Calculated properties

[r²SCAN] Nb3CP (space group Cmcm): V/N = 14.1 Å³ per atom
[r²SCAN] Co4Ni3 (space group R-3m): V/N = 10.6 Å³ per atom
[r²SCAN] BaLaAuS3 (space group Pnma): V/N = 30.4 Å³ per atom
[r²SCAN+rVV10] BaGaN (space group P4/nmm): V/N = 21.6 Å³ per atom
[HSE06] Sm2CuMnO6 (space group P21/c): V/N = 11.3 Å³ per atom
[PBEsol] La3Pd3Zn8 (space group Immm): V/N = 18.5 Å³ per atom
[r²SCANh] NaCu23Ta8Se32 (space group P-42m): V/N = 23.5 Å³ per atom
[r²SCAN] AgGa2AsSe2 (space group I-4m2): V/N = 24.2 Å³ per atom
[r²SCAN] AuSi15B8P8 (space group C2): V/N = 15.4 Å³ per atom
[r²SCAN+rVV10] 2H-GaAs: V/N = 22.5 Å³ per atom [lab value: GaAs (F-43m): volume = 22.59 Å³/atom (diffraction)]
[r²SCAN+rVV10] La2SiAs (space group Cmcm): V/N = 28.1 Å³ per atom
[r²SCAN] CaFeP (space group P4/nmm): V/N = 17.8 Å³ per atom